DFT results

Si (space group Ia-3, #206) was studied in spline MEAM (force field), where its Voigt–Reuss–Hill shear modulus equals 108.0 GPa, its E_Hill equals 277.1 GPa, its energy relative to the diamond cubic phase equals 75.50 meV/atom, its isotropic Poisson ratio (VRH) equals 0.283, its Vickers hardness (empirical model) equals 16.31 GPa and its longitudinal sound velocity v_l (polycrystalline) equals 11.42 km s⁻¹. Experimentally, Si (Fd-3m) has a shear modulus of 65 GPa (single crystal, approximate), a Young's modulus of 179 GPa (single crystal, 298 K, whisker), a Poisson's ratio of 0.23 (substrate, approximate) and a microindentation hardness of 11.28 GPa. Experimentally, Si (diamond structure, Fd-3m) has a longitudinal speed of sound of 8433 m/s.
Sn4Ni4Co3 (space group P3m1, #156) was studied in MACE-MPA-0 (machine-learned potential), where its Voigt–Reuss–Hill shear modulus equals 35.37 GPa, its E_Hill equals 98.06 GPa, its C11 equals 217.2 GPa, its C12 equals 127.6 GPa, its C13 equals 91.40 GPa and its C33 equals 237.9 GPa.
Ti3SrBa2O9 (space group Pmm2, #25) was studied in rigid-ion Morse (force field) (remark: doubtful), where its Voigt–Reuss–Hill shear modulus equals 89.55 GPa, its E_Hill equals 227.4 GPa, its C11 equals 234.7 GPa, its C12 equals 131.1 GPa, its C13 equals 128.7 GPa and its C33 equals 233.4 GPa.
Within SevenNet-l3i5+D3(BJ) (machine-learned potential), ScVCl8 (space group P2) is found to have a Voigt–Reuss–Hill shear modulus of 5.17 GPa and an E_Hill of 13.48 GPa.
Within MACE-MPA-0 (machine-learned potential), AgCd2AlTe4 (space group P1) is found to have a Voigt–Reuss–Hill shear modulus of 10.99 GPa, an E_Hill of 29.79 GPa, a highest Γ-point phonon frequency of the simulation cell of 306.3 cm⁻¹, a relative energy E_rel (reference: Pmm2 ordering) of -6.785 meV/atom, an isotropic Poisson ratio (VRH) of 0.355 and a longitudinal sound velocity v_l (polycrystalline) of 3.056 km s⁻¹.
Sn2GeSeTe2 (space group P-3m1) was studied in PBE (remark: doubtful), where its Voigt–Reuss–Hill shear modulus equals 32.20 GPa, its E_Hill equals 78.38 GPa, its C11 equals 86.87 GPa, its C12 equals 18.99 GPa, its C13 equals 32.69 GPa and its C33 equals 72.99 GPa.
Within PBE, GaAlN2 (space group P3m1) (on the lattice of InAlN2) is found to have a Voigt–Reuss–Hill shear modulus of 93.46 GPa, an E_Hill of 202.3 GPa, a C11 of 224.2 GPa, a C12 of 25.59 GPa and a C13 of 6.52 GPa.
ordered Sn0.5Ge2.5N4 (space group R-3m, #166) was studied in PET-OMat-S+D3(BJ) (machine-learned potential), where its Voigt–Reuss–Hill shear modulus equals 151.4 GPa, its E_Hill equals 364.4 GPa, its C11 equals 436.0 GPa, its C12 equals 109.7 GPa, its C13 equals 74.71 GPa and its C33 equals 452.9 GPa.
wurtzite InSb (space group P63mc) was studied in r²SCAN, where its Voigt–Reuss–Hill shear modulus equals 21.31 GPa, its E_Hill equals 54.61 GPa, its C11 equals 74.25 GPa, its C12 equals 30.95 GPa, its C13 equals 19.57 GPa and its C33 equals 86.45 GPa. In experiments on InSb (F-43m), the shear modulus is 22.1 GPa (isotropic average of measured elastic constants). In experiments on InSb (zincblende, F-43m), the Young's modulus is 61.9 GPa (isotropic polycrystal average).
MgGeN2 (space group P3m1, #156) was studied in PET-MAD-S 1.6 (machine-learned potential), where its Voigt–Reuss–Hill shear modulus equals 83.83 GPa, its E_Hill equals 208.8 GPa, its C11 equals 261.8 GPa, its C12 equals 90.09 GPa, its C13 equals 54.36 GPa and its C33 equals 310.0 GPa.
Within MEAM (force field), W (space group Fm-3m) (remark: doubtful: the cell is unstable against strain in DFT) is found to have a Voigt–Reuss–Hill shear modulus of 38.41 GPa, an E_Hill of 110.5 GPa, a C11 of 307.9 GPa, a C12 of 294.7 GPa, a C44 of 98.74 GPa and an isotropic Poisson ratio (VRH) of 0.438. As measured, W (Im-3m) has a shear modulus of 150 GPa (approximate). As measured, W (bcc, Im-3m) has a Young's modulus of 400 GPa. As measured, W (phase not stated) has a Poisson's ratio of 0.28 (nominal handbook value).
ordered Ta0.5Nb0.5W (space group Pmmm, #47) was studied in PET-MAD-S 1.6 (machine-learned potential), where its Voigt–Reuss–Hill shear modulus equals 72.10 GPa, its E_Hill equals 191.3 GPa, its isotropic Poisson ratio (VRH) equals 0.326, its longitudinal sound velocity v_l (polycrystalline) equals 4.211 km s⁻¹, its isotropic aggregate V_S equals 2.139 km s⁻¹ and its Debye characteristic temperature from elastic data equals 278.1 K.
AlInO3 (space group R32, #155) was studied in PBEsol, where its Voigt–Reuss–Hill shear modulus equals 88.84 GPa, its E_Hill equals 231.3 GPa, its C11 equals 351.7 GPa, its C12 equals 167.9 GPa and its C13 equals 115.4 GPa.
Mo6Ti (space group Fmmm, #69) was studied in EAM (force field), where its Voigt–Reuss–Hill shear modulus equals 105.3 GPa, its E_Hill equals 274.1 GPa, its isotropic Poisson ratio (VRH) equals 0.301, its longitudinal sound velocity v_l (polycrystalline) equals 6.301 km s⁻¹, its isotropic aggregate V_S equals 3.361 km s⁻¹ and its Debye characteristic temperature from elastic data equals 444.9 K.
Within PBE, Ga2YLaO6 (space group P4/mmm, #123) (at the lattice parameters of LaYAl2O6) is found to have a Voigt–Reuss–Hill shear modulus of 127.1 GPa, an E_Hill of 328.0 GPa, a C11 of 448.9 GPa, a C12 of 171.3 GPa and a C13 of 163.5 GPa.
ordered InTe0.125S0.125Se0.75 (space group R3m, #160) was studied in PET-OMat-S+D3(BJ) (machine-learned potential), where its Voigt–Reuss–Hill shear modulus equals 14.69 GPa, its E_Hill equals 37.23 GPa, its C11 equals 62.85 GPa, its C12 equals 21.59 GPa, its C13 equals 12.44 GPa and its C33 equals 34.50 GPa.
bcc Co was studied in EAM (force field) (remark: doubtful: the cell is unstable against strain in DFT), where its Voigt–Reuss–Hill shear modulus equals 55.39 GPa, its E_Hill equals 152.3 GPa, its C11 equals 217.4 GPa, its C12 equals 195.8 GPa and its C44 equals 137.1 GPa. In experiments on Co (P63/mmc), the shear modulus is 75 GPa and the Young's modulus is 211 GPa (modulus in tension).
TiWSi2 (space group Pm, #6) was studied in PET-MAD-S 1.6 (machine-learned potential) (remark: doubtful: it relaxed to a cell whose proportions differ from the given one's by over 8%), where its Voigt–Reuss–Hill shear modulus equals 87.57 GPa, its E_Hill equals 226.3 GPa, its isotropic Poisson ratio (VRH) equals 0.292, its longitudinal sound velocity v_l (polycrystalline) equals 5.976 km s⁻¹, its isotropic aggregate V_S equals 3.239 km s⁻¹ and its Debye characteristic temperature from elastic data equals 443.1 K.
Within MEAM (force field), β-SiC is found to have a Voigt–Reuss–Hill shear modulus of 131.2 GPa, an E_Hill of 330.8 GPa, a ΔE relative to the WZ phase of -8.50 meV/atom, an isotropic Poisson ratio (VRH) of 0.261, a Vickers hardness (empirical model) of 19.81 GPa and a longitudinal sound velocity v_l (polycrystalline) of 11.23 km s⁻¹. As measured, SiC (F-43m) has a shear modulus of 168.3 GPa (β, cubic), a Young's modulus of 440 GPa (polycrystal, CVD, over 99.99% dense), a Poisson's ratio of 0.21 (CVD, 99.9995% pure), a microindentation hardness of 25.5 GPa (β) and a longitudinal speed of sound of 11.2 km/s (cubic).
TiSiO4 (space group F-43m) was studied in PBEsol, where its Voigt–Reuss–Hill shear modulus equals 25.66 GPa, its E_Hill equals 71.69 GPa, its C11 equals 138.6 GPa, its C12 equals 104.6 GPa and its C44 equals 33.86 GPa.
YBiAl2O6 (space group P-3m1) was studied in MACE-MPA-0 (machine-learned potential), where its Voigt–Reuss–Hill shear modulus equals 65.56 GPa, its E_Hill equals 173.8 GPa, its C11 equals 207.8 GPa, its C12 equals 130.8 GPa, its C13 equals 139.0 GPa and its C33 equals 275.1 GPa.
Sn3TiS5Se3 (space group P3m1, #156) was studied in PET-OMAD-S+D3(BJ) (machine-learned potential), where its Voigt–Reuss–Hill shear modulus equals 26.65 GPa, its E_Hill equals 67.05 GPa, its C11 equals 123.3 GPa, its C12 equals 35.91 GPa, its C13 equals 19.93 GPa and its C33 equals 54.88 GPa.
Within PET-OMat-S (machine-learned potential), NbW (space group Cmmm, #65) is found to have a Voigt–Reuss–Hill shear modulus of 61.54 GPa, an E_Hill of 169.5 GPa, an isotropic Poisson ratio (VRH) of 0.377, a longitudinal sound velocity v_l (polycrystalline) of 4.817 km s⁻¹, an isotropic aggregate V_S of 2.139 km s⁻¹ and a Debye characteristic temperature from elastic data of 279.0 K.
Within PET-OMAD-S (machine-learned potential), ZnPbSeTe (space group R3m, #160) is found to have a Voigt–Reuss–Hill shear modulus of 20.22 GPa, an E_Hill of 53.92 GPa, a C11 of 76.44 GPa, a C12 of 46.16 GPa, a C13 of 37.54 GPa and a C33 of 88.88 GPa.
Within PBE, CdCaAsI (space group Pmm2, #25) is found to have a Voigt–Reuss–Hill shear modulus of 4.90 GPa, an E_Hill of 13.51 GPa, an isotropic Poisson ratio (VRH) of 0.378, a longitudinal sound velocity v_l (polycrystalline) of 2.604 km s⁻¹ and an isotropic aggregate V_S of 1.152 km s⁻¹.
CuFeMn2Sb2 (space group R3m, #160) was studied in PET-OMat-S (machine-learned potential), where its Voigt–Reuss–Hill shear modulus equals 40.00 GPa, its E_Hill equals 104.5 GPa, its C11 equals 145.3 GPa, its C12 equals 67.54 GPa, its C13 equals 59.64 GPa and its C33 equals 145.2 GPa.
Ni6TiGe3Si3 (space group P-6m2, #187) was studied in PET-OMat-S (machine-learned potential), where its Voigt–Reuss–Hill shear modulus equals 73.65 GPa, its E_Hill equals 191.1 GPa, its C11 equals 224.1 GPa, its C12 equals 108.5 GPa, its C13 equals 107.6 GPa and its C33 equals 343.4 GPa.
Within SevenNet-l3i5 (machine-learned potential), AlCuNiCo (space group I-4m2, #119) is found to have a Voigt–Reuss–Hill shear modulus of 63.53 GPa, an E_Hill of 172.0 GPa, a C11 of 241.3 GPa, a C12 of 182.6 GPa, a C13 of 173.5 GPa and a C33 of 224.0 GPa.
SiSn (space group P3m1) was studied in SevenNet-l3i5 (machine-learned potential), where its Voigt–Reuss–Hill shear modulus equals 21.90 GPa, its E_Hill equals 58.21 GPa, its C11 equals 85.75 GPa, its C12 equals 39.69 GPa, its C13 equals 40.87 GPa and its C33 equals 96.21 GPa.
Within GFN1-xTB (tight binding), Ga5InP6 (space group P3m1, #156) is found to have a Voigt–Reuss–Hill shear modulus of 37.44 GPa, an E_Hill of 95.51 GPa, a C11 of 123.6 GPa, a C12 of 47.79 GPa, a C13 of 36.10 GPa and a C33 of 151.8 GPa.
Within PET-MAD-S 1.6 (machine-learned potential), LiHfGe (space group I4/mmm, #139) is found to have a Voigt–Reuss–Hill shear modulus of 60.42 GPa, an E_Hill of 145.4 GPa, a C11 of 157.2 GPa, a C12 of 85.58 GPa, a C13 of 28.96 GPa and a C33 of 144.8 GPa.
Within r²SCAN, wurtzite GaAs is found to have a Voigt–Reuss–Hill shear modulus of 46.47 GPa, an E_Hill of 115.3 GPa, a C11 of 142.4 GPa, a C12 of 47.53 GPa and a C13 of 30.52 GPa. Measurements on GaAs (phase not stated) find a shear modulus of 46.6 GPa (isotropic average). Measurements on GaAs (zincblende, F-43m) find a Young's modulus of 120 GPa.